Computed values

NdNi6Ge4 in No. 187, hydrogen interstitial; LDA (remark: 4f moments left out); binding energy for single-H insertion -0.22 eV; relaxation volume of one H interstitial 2.7 Å³; difference in total cell magnetic moment (with minus without one interstitial H atom) 0.00 μB
AlTi3N2 in P63/mmc, neutral N vacancy; r2SCAN; ΔM_tot per vacancy 0.00 μB
InP; r2SCAN+rVV10; bulk modulus K 71 GPa; vs measured: bulk modulus 71 GPa (from measured elastic constants)
skutterudite IrSb3, hydrogen interstitial; the study of a defect (r2SCAN+rVV10, against HSE06's band edges); E_form (mid-gap Fermi level, growth conditions favoring the defect) 1.45 eV
Cu2Si in No. 189; r2SCAN; formation enthalpy 0.03 eV atom⁻¹
α-V2C (221) surface; LDA; WF 3.53 eV
Cd2ZnTe2Se in No. 36; r2SCAN+rVV10 (remark: no self-trapped carrier was found); self-trapped hole (STH) binding energy 0.00 eV
Th5Ge4Se (001) surface in No. 71; r2SCAN+rVV10; γ_surf 1.33 J/m²